Calculated properties

ordered W$_{0.75}$Mo$_{0.25}$S$_{2}$ (space group #187) by HSE06@PBE => calculated band gap E$_{g}$ 1.42 eV [measured: W0.75Mo0.25S2 (alloy, P63/mmc): optical gap = 1.9 eV (1 layer, reflectance contrast at room temperature)]
MoSSe (space group #8) by PBE+D3(BJ) => calculated band gap E$_{g}$ 0.69 eV [measured: MoSSe (P3m1): optical gap = 1.78 eV (film, 1 layer, 0 K, photoluminescence of the neutral exciton)]
W4SSe7 (space group P3m1), +3.6% uniaxial strain along [1-100], other dimensions held by DFT (PBE) => calculated band gap E$_{g}$ 0.57 eV
InGa$_{2}$SbAs$_{2}$ (space group #156) by hybrid DFT (HSE06) => calculated band gap E$_{g}$ 0.00 eV
SnWO$_{5}$ (space group #107) by DFT (PBE) => calculated band gap E$_{g}$ 1.99 eV
Co$_{3}$NiSi$_{8}$ (space group #221), (110) in-plane biaxial strain of -1.5% by PW91 => calculated band gap E$_{g}$ 0.00 eV
GeSe, two-dimensional crystal by GLLB-SC => calculated band gap E$_{g}$ 1.50 eV
ordered Ge$_{0.5}$Sn$_{0.5}$S$_{0.75}$Se$_{0.25}$ (space group #6) by HSE06@PBE (remark: doubtful: the gap is so narrow that the bands may be crossed or inverted) => calculated band gap E$_{g}$ 0.06 eV